Calculated properties

NiCo5Pd2 in P3m1; MACE-MPA-0 (machine-learned potential); lowest zone-centre optic mode frequency (negative when imaginary): 43.55 cm-1
wurtzite AlN in P63mc, +2.4% shear strain between [0001] and [1-100]; HSE06; theoretical direct gap E_g,dir: 5.367 eV [experiment: unstrained AlN (adamantine, P63mc): band gap = 6.2 eV (300 K)]
Ruddlesden–Popper Na2La2Ti3O10, at a pressure of 8 GPa; PBEsol; relative change in volume ΔV/V_0: -5.285 %
Pb6SnSe7 in I4/mmm, uniaxial strain ε = +1% along [001]; PBE; elastic strain energy: 1.003 meV per atom; uniaxial normal stress (compression negative): 1.061 GPa
Ba2LaTaO6 in P4/mmm; r2SCAN (remark: doubtful: it includes the strain energy of another functional's geometry); formation energy per atom: -3.1 eV per atom
kalininite (ZnCr2S4); PBEsol; average volume per atom: 17 Å3/atom [experiment: volume = 17.72 Å³/atom (diffraction)]
Ba3Fe2O6 in I4/mmm; rigid-ion Morse (force field) (remark: without LO-TO splitting); ω_max(Γ): 600 cm-1
Zn2SiO4 in I4/mmm; PBE; crystal density: 5.544 g cm⁻³; mean nearest-neighbour distance: 1.819 angstrom; lattice parameter a: 3.526 angstrom; Zn-site bond distance averaged over the first neighbor shell: 1.926 angstrom [experiment: Zn2SiO4 (willemite, R-3): density = 4.17 g/cm³ (X-ray density from cell)]
Ge2Si in I4/mmm; PBEsol (remark: doubtful); density of states within about 0.2 eV of the Fermi energy: 0.438 states/eV per atom
GeBi2Te4 in I-4m2; PBE; formation energy per atom: -0.1 eV per atom [experiment: GeBi2Te4 (R-3m): formation enthalpy = -149.8 kJ/mol (298 K, EMF)]
TaWMo2Se8 in Pmm2, biaxially strained by +1% in the (010) plane; GFN1-xTB (tight binding); average volume per atom: 19 Å3/atom
MnZnS2 in Cm, (001)-plane biaxial strain: +1%, cell clamped out of plane; PET-OMat-S (machine-learned potential); largest normal-mode wavenumber at the simulation cell's Brillouin-zone center: 300.9 cm-1; elastic strain energy: 1.931 meV per atom; direction-averaged in-plane stress σ_ip (positive for tension): 1.421 GPa
Fe6GaAs in P-6m2, ferromagnetic (0001) planes stacked antiferromagnetically; PBEsol; theoretical energy band gap: 0.0 eV
SrPbHf2O6 in Fm-3m; PBE (remark: doubtful); orientationally averaged effective hole mass (harmonic average): 1.411 m0
layered LiCrO2 in R-3m; PBEsol (remark: not the ground state); lowest zone-centre optic mode frequency (negative when imaginary): 229.8 cm-1
AlGa5N6 in Cm; GFN1-xTB (tight binding); B_0: 98 GPa